| formula | space group | case | method | theoretical band gap [eV] | experiment |
|---|---|---|---|---|---|
| ordered Si0.5Ge0.5 | P-6m2 | - | revPBE | 0.24 | Si0.5Ge0.5 (alloy, amorphous): optical gap = 1.43 eV (film, hydrogenated a-Si,Ge:H, about 50 at.% Ge, magnetron sputtered, Tauc plot) |
| ZrIn2PbO6 | R32 | - | DFT (PBE) | 1.77 | - |
| ordered MoSe1.5Te0.5 | P3m1 | +0.5% (0001) biaxial strain | r2SCAN meta-GGA | 0.66 | MoSe1.5Te0.5 (alloy, P63/mmc): optical gap = 1.42 eV (1 layer, photoluminescence peak) |
| MoReP2Br2 | P-6m2 | - | DFT-LDA | 0.00 | - |
| CsNbF6 | R-3 | -0.5% uniaxial strain along [0001] | HSE06@PBE | 8.24 | - |
| Al2Li2SiGe3O12 | P1 | uniaxial [100] strain of +1.6% | DFT (PBE) | 3.56 | - |
| RuSe2 | Pnnm | uniaxial [010] strain of -2.4% | GW (G0W0@PBE) | 0.72 | unstrained RuSe2 (Pa-3): optical gap = 1.0 eV (300 K, direct) |
| α-quartz GeO2 | - | - | DFT-LDA | 3.71 | band gap = 6.6 eV (hexagonal, quartz type) |
| fcc Ag | - | - | optB88-vdW | 0.00 | band gap = 0 eV (a metal, no gap) |
| CuC2N2Se2 | - | sheet | AM05 | 0.00 | - |
| AgNaB2Se4 | I422 | at 2 GPa | PBE+D3(BJ) | 0.97 | - |
| α-Zn3P2 | P42/nmc | -1% biaxial strain in the (100) plane | PBE0@PBE | 1.62 | unstrained Zn3P2 (P42/nmc): band gap = 1.5 eV (300 K, direct) |
| GeSSe | C2 | I212121-type ordering | DFT (PBE) | 1.65 | - |
| BiGaO3 | P63/mmc | at 3 GPa | HSE06@PBE | 2.45 | - |
| AuLi7O4 | R-3m | - | PBE0@PBE | 4.62 | - |
| Nb3Ti2HfN6 | C2/m | uniaxial [001] strain of -2% | DFT (PBEsol) | 0.00 | - |
| ordered Sc0.5Al0.5N | P4/mmm | +1.6% equibiaxial strain in (110), other strain components zero | r2SCAN meta-GGA | 1.17 | - |
| GaYN2 | P4/mmm | constrained to the YInN2 lattice | AM05 | 0.00 | - |
| ZnMg5Se6 | Cmmm | - | r2SCANh | 1.72 | - |
| AlInSc2N4 | P2/m | +2.25% uniaxial deformation along [001], cell otherwise fixed | DFT (PBE) | 1.39 | - |
| CuAu-ordered GaP0.5As0.5 | - | - | DFT (PBEsol) | 1.04 | GaP0.5As0.5 (alloy, F-43m): band gap = 2.0 eV (300 K) |
| B3 ZnO | - | - | r2SCAN meta-GGA | 1.12 | band gap = 3.27 eV (zinc blende) |
| MnCaSi | P4/nmm | uniaxial [001] strain of +0.75% | DFT-LDA | 0.00 | - |
| ordered In0.5Ga0.5N | P-4m2 | - | DFT (PBE) | 0.20 | In0.5Ga0.5N (alloy, wurtzite, P63mc): band gap = 1.75 eV (film, 295 K, optical absorption) |
| ordered In0.75Ga0.25Te | - | nanosheet, in-plane strain: +4.5%, biaxial | HSE06@PBE | 1.07 | - |
| ordered HgS0.25Se0.75 | P3m1 | -2.4% (0001) biaxial strain | HSE06 hybrid DFT | 0.00 | - |
| ordered Al1.5Ga0.5S3 | R3 | uniaxial [0001] strain of +2.25% | HSE06@PBE | 2.59 | - |
| TaAlO4 | Cmmm | +2% equibiaxial strain in (100), other strain components zero | DFT (PBE) | 1.97 | - |
| phosgenite-type Pb2CO3Br2 | - | - | DFT (PBEsol) | 2.70 | - |
| Nb3Ti2N5 | R-3m | -0.5% (11-20) biaxial strain | DFT (PBE) | 0.00 | - |
| Ge2Si | I-4m2 | - | r2SCAN meta-GGA | 0.71 | - |
| BePS3 | - | nanosheet | revPBE | 2.18 | - |